{"formula": "grattarolaite (Fe3PO7)", "case": "(0001) biaxial strain, ε = -0.75%", "xc": "DFT-PBEsol", "remark": "not the ground state", "unit-cell parameter a [Å]": 7.984, "unit-cell parameter c [Å]": 6.973, "mass per unit volume [g cm⁻³]": 4.018, "average distance from each atom to its closest neighbor [Å]": 1.738, "shortest P–neighbor distance in the first coordination shell [Å]": 1.534, "distance from P to its farthest first-shell neighbor [Å]": 1.574, "experiment": "unstrained Fe3PO7 (R3m): density 4.06 g/cm³ (single crystal, 298 K, X-ray diffraction); unstrained Fe3PO7 (rhombohedral, hexagonal setting, R3m): a = 8.006, c = 6.863 Å (300 K, powder X-ray diffraction)"}
{"formula": "Hf6CN5", "sg": "C2/m", "case": "-1.6% uniaxial strain along [100]", "xc": "DFT (r2SCAN)", "unit-cell parameter a [Å]": 13.77, "b lattice parameter [Å]": 3.213, "unit-cell parameter c [Å]": 6.414, "mass per unit volume [g cm⁻³]": 13.84, "average distance from each atom to its closest neighbor [Å]": 2.226, "shortest Hf–neighbor distance in the first coordination shell [Å]": 2.204}
{"formula": "K3TaNb2O9", "sg": "Cm, no. 8", "case": "(100) biaxial strain, ε = -2%", "xc": "DFT-PBEsol", "unit-cell parameter a [Å]": 5.754, "b lattice parameter [Å]": 5.544, "unit-cell parameter c [Å]": 11.72, "mass per unit volume [g cm⁻³]": 5.580, "average distance from each atom to its closest neighbor [Å]": 2.086, "shortest O–neighbor distance in the first coordination shell [Å]": 1.884}
{"formula": "Ge2SeTe", "sg": "Pmn2_1, no. 31", "xc": "r²SCAN+rVV10", "unit-cell parameter a [Å]": 3.976, "mass per unit volume [g cm⁻³]": 5.583, "average distance from each atom to its closest neighbor [Å]": 2.638, "shortest Se–neighbor distance in the first coordination shell [Å]": 2.541, "distance from Se to its farthest first-shell neighbor [Å]": 2.605}